Compound  Space group  Case  Functional  Remark  E_vac − E_VBM [eV]  experiment
ZnTe(110) surface  -  10.9-Å-thick slab  HSE06@PBE  -  5.68  ionisation energy 5.76 eV ((110) face)
HfSSe  P3m1  two-dimensional (2D) nanosheet, 4-layer-thick film  LDA  doubtful  6.10  -
BiSbTe3  -  sheet  HSE06@PBE  -  5.41  -
GaAs(110) surface  -  4.1-Å-thick slab  GGA-PBE  -  5.25  ionisation energy 5.4 eV (single crystal, (110) face, cleaved surface, photoelectric yield spectra)